DFT results

PET-OMat-S+D3(BJ) (machine-learned potential) run on In4PSb3 [P-4m2] finished: softest optical mode frequency at q = 0 (negative if unstable) = 28.27 cm^-1, lattice thermal conductivity at 300 K, averaged over x, y and z = 7.318 W m-1 K-1, lattice thermal conductivity perpendicular to the c axis at 300 K = 7.868 W m-1 K-1, κL along the c axis at 300 K = 6.217 W m-1 K-1, κl,avg (300 K, no isotope scattering) = 7.351 W m-1 K-1
LDA run on rhombohedral Pb₆SnS₇ [R-3m] (remark: doubtful: it includes the strain energy of another functional's geometry) finished: ΔEf = -0.61 eV atom⁻¹
MACE-MPA-0 (machine-learned potential) run on AlZr2Sn [I4/mmm] finished: softest optical mode frequency at q = 0 (negative if unstable) = 105.6 cm^-1
HSE06 run on tetragonal CaAg₂GaS₄ [I-42m], keeping the SrAg₂GaS₄ lattice finished: theoretical VBM–CBM gap = 0.00 eV
PET-MAD-S 1.6+D3(BJ) (machine-learned potential) run on Ba2SrCaTe4 [P2/m] finished: V/N = 38.4 Å³/atom
PBEsol run on ilmenite-type ZnSnO₃ finished: theoretical Eg (direct) = 1.515 eV [experiment: optical gap = 3.7 eV (at an unstated temperature, by optical absorption)]
HSE06 run on orthorhombic TiPt₂ [Immm] finished: ΔEf = -1.03 eV atom⁻¹
optB88-vdW run on Hf3Se2 [I4/mmm], +1% uniaxial strain along [110] finished: electronic DOS in a window of about ±0.2 eV centered on the Fermi energy = 0.329 states/eV per atom
HSE06+BSE run on tetragonal Li₂O [P4₂/mnm], +1% equibiaxial strain in (001) finished: EB of the lowest-lying direct exciton = 0.705 eV, E_opt (first bright exciton) = 4.331 eV, refractive index at λ = 589 nm from the Bethe–Salpeter equation = 1.880 [experiment: unstrained Li2O (cubic, Fm-3m): refractive index = 1.644 (at 589 nm, 298 K)]
r2SCAN run on rhombohedral Ag₄CaSb₂ [R-3m] finished: V/N = 22.4 Å³/atom
PBEsol run on ZrAuLi2 [Pmm2] finished: K0 = 41 GPa
HSE06 run on trigonal Zr₂TaSiC₄ [P3m1] finished: V/N = 14.2 Å³/atom
r2SCAN+D3(BJ) run on trigonal ordered WS₁.₅Te₀.₅ [P3m1], uniaxially strained by +2% along [11-20], zero transverse strain finished: softest optical mode frequency at q = 0 (negative if unstable) = 23.55 cm^-1
vdW-DF2 run on orthorhombic RbLi₂O₃ [Imm2] finished: hole effective mass (harmonic mean over directions) = 3.182 m₀
r2SCAN+D3(BJ) run on NaHClBr [Cm], +0.75% biaxial strain in the (100) plane finished: E_strain = -0.200 meV/atom, average in-plane normal stress (+ tensile, − compressive) = -0.173 GPa
PBEsol run on hexagonal CaZnSn [P6₃mc], under an applied pressure of 0.5 GPa finished: a = 4.606 Å, cell parameter along the c axis = 7.383 Å, crystal density = 5.489 g cm⁻³, mean nearest-neighbour distance = 2.829 Å [experiment: CaZnSn (P63mc) at ambient pressure: a = 4.621, c = 7.643 Å]